NaCl-type cobalt monohydride by r²SCAN → largest atomic magnetic moment 1.55 Bohr magnetons, spontaneous magnetization 0.00 T, energy change from FM to the most stable non-FM ordering -38 meV per magnetic atom [experiment: ordered moment 1.3 μB (powder, for Co)]
hexagonal Cs-Pd-Pt compound Cs₄Pd₃Pt₂ [P6₃/mmc, No. 194] by r²SCAN → largest atomic magnetic moment 0.34 Bohr magnetons, spontaneous magnetization 0.07 T, abs(P(EF)) 94 %, energy change from FM to the most stable non-FM ordering 1 meV per magnetic atom